First-principles data

crystal & space group & system & method & remark & result & experiment \\
\hline
Sr2TiN2Br2 & I4/mmm & at 10 GPa & LDA (VWN) & - & calculated minimum vertical band gap 0.349 eV & - \\
bismuth nickel oxide BiNiO$_{3}$ & R3c, #161 & no spin & LDA & - & mean atomic volume 10.7 Å3/atom & - \\
ScNb$_{3}$ intermetallic & P2/m, #10 & - & PBE & - & mean atomic volume 19.3 Å3/atom & - \\
NaO & P-62m & -2.4% biaxial strain in the (11-20) plane, other dimensions held & MACE-MPA-0 (machine-learned potential) & - & elastic strain energy 6.521 meV per atom; avg. in-plane stress (+ = tension) -3.488 GPa & - \\
h-BN & - & - & HSE06 & - & calculated electronic band gap 4.79 eV & band gap = 5.9 eV (hexagonal) \\
TiAl2 & Cmmm & - & PBEsol & without LO-TO splitting & top zone-centre optical mode 364 cm-1 & - \\
gallium scandium aluminum oxide GaScAl$_{2}$O$_{6}$ & R3, #146 & -2.25% biaxial strain in the (0001) plane, other dimensions held & LDA & - & hole effective mass (harmonic mean over directions) 1.554 m_e & - \\
Si2CGe & Pm & +0.8% uniaxial strain along [001] & PBEsol & - & distance from silicon to the furthest atom in its first coordination sphere 2.382 Å & - \\
wurtzite InN & P63mc & -0.75% biaxial strain in the (0001) plane & HSE06 & - & calculated electronic band gap 0.73 eV & unstrained InN (P63mc): band gap = 0.7 eV (300 K, direct) \\
TaZr2C2N & P3m1 & on the lattice of HfZr2C2N & PBEsol & - & DOS near E$_{F}$ (about ±0.2 eV) 0.311 states/eV per atom; unscreened plasma energy averaged over polarisation directions 5.155 eV; bare in-plane plasma frequency ω$_{p}$,ab 5.386 eV; free-carrier plasma energy in the c direction 4.657 eV; direction-averaged resistivity scaling figure of merit (ρ$_{0λ}$) 12.05 10⁻¹⁶ Ω m²; resistivity–mean free path product in the basal plane 11.06 10⁻¹⁶ Ω m² & - \\
sodium arsenide Na$_{3}$As & Fm$\bar{3}$m, #225 & -0.5% uniaxial strain along [110] & SevenNet-0+D3(BJ) (machine-learned potential) & - & elastic strain energy 0.035 meV per atom; longitudinal stress in uniaxial tension (+) or compression (−) -0.104 GPa & - \\
4H-SiC & - & - & PBEsol & - & lowest Γ-point phonon frequency excluding acoustic modes (imaginary reported as negative) 188.7 cm-1; ε$_{∞}$ (isotropic average) 7.209; polarization-averaged long-wavelength refractive index 2.685; double refraction (n$_{e}$ − n$_{o}$) 0.059 & electronic permittivity = 6.56 (4H, in the basal plane), refractive index = 2.6 (4H, 300 K, approximate, below the gap and above infrared absorption bands); SiC (4-layer polytype, P63mc): size of the birefringence = 0.0543 (doped, at 584 nm, interference fringes in a prism) \\